DFT results

CF2O3S2 in P3121
functional: rev-vdW-DF2
calculated band gap: 2.6 eV

Ta2Al3 in C2/m
functional: r²SCAN
volume: 16 Å³/atom

orthorhombic FeLaS₃ in Pnma, no. 62
functional: r²SCAN
density of states within about 0.4 eV of the Fermi level: 0.444 states/eV per atom
spin polarisation near the Fermi level: -26.88 %
largest spin moment on one atom: 2.876 μB

CsCl-type RuTi
functional: PBEsol+SOC
density of states within about 0.2 eV of the Fermi level: 0.262 states/eV per atom

orthorhombic W₂B₃ in Imm2, no. 44, -0.5% biaxial strain parallel to (100)
functional: r²SCAN
calculated band gap: 0.0 eV

In2SeS in P2/m
functional: r²SCAN
remark: doubtful: it relaxed to a cell whose proportions differ from the given one's by over 8%
transverse speed of sound in a polycrystal: 1.858 km/s
elastic Debye temperature: 205.7 K

Li2CdSiSe3Te in Cm
functional: LMBJ
hole mass (harmonic mean over directions): 1.191 m_e

ScGe2 in Cmcm, -1.6% biaxial strain in the (001) plane
functional: HISS
density of states within about 0.2 eV of the Fermi level: 0.280 states/eV per atom
energy relative to the unstrained cell: 4.992 meV/atom
mean in-plane stress, positive in tension: -2.942 GPa

orthorhombic Os₃Cr in Pmmn, no. 59
functional: MACE-MPA-0 (machine-learned potential)
formation energy: 0.0 eV/atom

tetragonal UAsS in I4/mmm, no. 139
functional: SevenNet-l3i5 (machine-learned potential)
volume: 20 Å³/atom
measured: UAsS (P4/nmm): volume = 20.18 Å³/atom (diffraction)

monoclinic AsOFCl₂ in P2₁/c, no. 14, under an applied pressure of 4 GPa
functional: N12-SX
calculated band gap: 4.9 eV

tetragonal Ti₅Co₄Nb in P4/mmm, no. 123, under an applied pressure of 3 GPa
functional: r²SCAN
density of states within about 0.2 eV of the Fermi level: 0.676 states/eV per atom
spin polarisation near the Fermi level: 34.02 %
largest spin moment on one atom: 1.339 μB

rhombohedral BiInCs₂I₆ in R-3, no. 148
functional: MACE-MPA-0 (machine-learned potential)
shear modulus (Hill average): 5.02 GPa
Young's modulus (Hill average): 13.13 GPa
Poisson's ratio (Hill average): 0.308
longitudinal speed of sound in a polycrystal: 2.050 km/s
transverse speed of sound in a polycrystal: 1.079 km/s
elastic Debye temperature: 96.18 K

monoclinic Zn₂Au₂F₇ in C2/m, no. 12
functional: GGA-PBEsol
density: 5.498 g/cm³
mean distance to the nearest neighbour: 1.970 Å
lattice constant a: 6.263 Å
lattice constant b: 9.218 Å
lattice constant c: 6.881 Å
β of the conventional cell: 90.60 °

rhombohedral BiInKCs in R3m, no. 160, under an applied pressure of 1 GPa
functional: GGA-PBEsol
hole mass (harmonic mean over directions): 0.636 m_e

monoclinic ordered Hf₀.₅Ti₀.₅Se₂ in C2, no. 5
functional: HSE06+D3(BJ)
remark: doubtful: it includes the strain energy of another functional's geometry
energy relative to the C2/m order: 0.604 meV/atom